At the PBEsol level, trigonal NbTaCa<sub>4</sub>O<sub>9</sub> [P3c1] shows an average electron effective mass of 3.08 m0.
According to SevenNet-l3i5 (machine-learned potential), orthorhombic Ca<sub>2</sub>CdPBi [Cmc2<sub>1</sub>] (-2.25% axial strain along [100] at fixed cross-section) (remark: doubtful: it relaxed to a cell whose proportions differ from the given one's by over 8%) has a strain energy of 2.887 meV/atom and a uniaxial tensile stress (negative in compression) of -1.530 GPa.
At the PBEsol+SOC level, hexagonal Sn<sub>2</sub>ZnNiU<sub>2</sub> [P-6m2] (+3% (0001) biaxial strain) shows a magnetic moment per atom of 0.8 μB per atom.
At the r2SCAN+rVV10 level, NbVS2Se2 [P-3m1] (no spin) (remark: doubtful: the k-mesh, or the interpolation on it, may be too coarse) shows an energy relative to the ferromagnetically initialized configuration of 145.4 meV per V atom.
At the r²SCAN level, tetragonal AuPt<sub>9</sub>Mg<sub>2</sub> [P4/mmm] shows a bulk modulus of 217 GPa.
At the LDA level, RbYO2 [R-3m] (+1.12% shear strain between [11-20] and [1-100]) (remark: doubtful) shows an average electron effective mass of 0.55 m0.
According to vdW-DF2, monoclinic BeSnPBi [Cc] has a DOS within ~0.2 eV of E<sub>F</sub> of 0.080 states/eV per atom.
According to r²SCAN, tetragonal IrBaNa<sub>2</sub>O<sub>4</sub> [I-4m2] has an E<sub>form</sub> of -1.8 eV atom⁻¹.
According to PBEsol+D3(BJ)-ATM, orthorhombic Ce<sub>2</sub>O<sub>2</sub>Cl<sub>5</sub> [Cmmm] has a cell volume per atom of 25 Å³/atom.
According to r²SCAN, ZrNbSi [P-62m] has a DOS within ~0.2 eV of E<sub>F</sub> of 0.950 states/eV per atom.
According to HSE06, chalcopyrite ZnSiAs<sub>2</sub> (-1.2% (110) biaxial strain) has a calculated bandgap energy of 1.7 eV. In experiments on unstrained ZnSiAs2 (I-42d), the band gap is 1.7 eV.
According to SCAN+rVV10, CaCuAs [P-6m2] has a calculated bandgap energy of 0.0 eV.
At the r²SCAN level, monoclinic BiHg<sub>3</sub>I<sub>3</sub> [Pm] (-4.5% [010] uniaxial strain) (remark: doubtful: two programs disagree under PBEsol) shows an extinction coefficient at 589 nm of 0.721.
According to MS2, CaIn3 [Pm-3m] (on the lattice of CaPb3) has a calculated bandgap energy of 0.0 eV.
According to r²SCAN, tetragonal ZnHg<sub>2</sub>MgTe<sub>4</sub> [P-4m2] has an E<sub>form</sub> of -0.5 eV atom⁻¹.
According to PBEsol, Ta5VCo10 [Immm] has a cell length a of 6.727 Å, a cell length b of 7.687 Å, a c-axis length of 7.697 Å, a volumetric mass density of 12.89 g cm⁻³, a mean nearest-neighbor separation of 2.453 Å and a shortest V nearest-neighbour distance of 2.366 Å.
According to PET-MAD-S 1.6 (machine-learned potential), Mg3SnPb2As3Sb3 [Cm] has a lowest q = 0 optical phonon frequency ν<sub>opt</sub> (minus sign if imaginary) of 30.51 cm-1.
At the PBEsol level, tetragonal Ir<sub>5</sub>CrAs [P4/mmm] shows a magnetic moment per atom of 0.1 μB per atom.
According to r2SCAN+SOC, NbWMn4 [P-3m1] (+3% biaxial strain in the (0001) plane, other dimensions held) (remark: doubtful: the average over energy may be far from the value at the Fermi level itself, and can even change the other way) has a DOS within ~0.4 eV of E<sub>F</sub> of 1.382 states/eV per atom.
At the r2SCAN+rVV10 level, monoclinic Sn<sub>3</sub>Pt<sub>2</sub> [P2<sub>1</sub>/m] shows a DOS within ~0.2 eV of E<sub>F</sub> of 0.330 states/eV per atom.
According to PBEsol+DMFT, CrRuP [Pnma] (at 2.5 GPa) has a largest paramagnetic-state d-shell local moment at long times of 3.063 μ_B and a largest instantaneous d-shell moment m<sub>inst</sub> of 3.410 μ_B.
According to r²SCAN, tetragonal Nb<sub>2</sub>CuSb<sub>3</sub> [P-4m2] has a volumetric mass density of 8.575 g cm⁻³, a mean nearest-neighbor separation of 2.791 Å, a cell length a of 3.765 Å, a c-axis length of 8.398 Å and an average of the 9 shortest interatomic distances from the Nb site of 2.883 Å.
According to LDA, orthorhombic Hg<sub>3</sub>Cd<sub>2</sub>S<sub>2</sub>Te<sub>3</sub> [Imm2] has a DOS within ~0.2 eV of E<sub>F</sub> of 0.390 states/eV per atom.
According to r²SCAN, orthorhombic ordered HgS<sub>0.2</sub>Te<sub>0.8</sub> [Imm2] (+2% (010) biaxial strain) has a maximum distance from Hg to its first-shell neighbors of 2.883 Å and an out-of-plane strain normal to (010) of -1.718 %.